Simulation summary

CaRaSiO₄ (space group Pnma)
functional: DFT-r2SCAN
formation energy: -3.21 eV/atom

La₃KTe₄ (space group R-3m)
functional: r2SCAN+rVV10
density: 5.59 g/cm³
energy above competing phases: 6 meV/atom
cohesive energy: 4.74 eV/atom
states at Fermi level: 0.46 per eV per atom

Ta2GeC (space group P63/mmc)
functional: DFT-r2SCAN
bulk modulus: 225 GPa

Pd6Ge2Bi (space group P-62m)
functional: RPBE
adsorption energy of H by RPBE: -0.18 eV

TaN (space group I41md)
functional: DFT-r2SCAN
bulk modulus: 359 GPa
measured: TaN (phase not stated): bulk modulus = 288 GPa

GdBi11O12(CO3)(SO3)5 (space group P1)
functional: DFT-r2SCAN
remark: the magnetic order is undecided
net magnetic moment: 0.15 μB/atom

IrTi₆Si (space group Pm-3)
functional: DFT-r2SCAN
net magnetic moment: 0.26 μB/atom

chalcopyrite MgGeSb₂
functional: HSEsol
formation energy: -0.11 eV/atom

Ag₂VO₄H (space group P2₁)
functional: optB88-vdW
net magnetic moment: 0.00 μB/atom

HfRbAsS (space group Pmmn)
functional: DFT-r2SCAN
volume: 30.7 Å³/atom

Zn9O8(OH)F (space group Pnma)
functional: HSE06+D3
formation energy: -1.57 eV/atom

Mg3Pt3Au2B (space group Pmc21)
functional: DFT-r2SCAN
shear modulus: 40 GPa
Young's modulus: 109 GPa

TaGaRb₂Se₃S₂ (space group C2)
functional: r2SCAN+rVV10
net magnetic moment: 0.00 μB/atom

lanthanum cobaltite (space group P2₁/m)
functional: DFT-r2SCAN
largest atomic moment: 0.98 μB
magnetisation: 0.00 T
measured: LaCoO3 (phase not stated): saturation moment per atom = 0.14 μB (epitaxial film under tensile strain)

molybdenum ditelluride (space group P2₁/m)
functional: r2SCAN+rVV10
bulk modulus: 40 GPa
measured: bulk modulus = 24 GPa (1T' monoclinic, high-pressure XRD equation of state)

IrRhFeGe (space group I-4m2)
functional: DFT-r2SCAN
bulk modulus: 238 GPa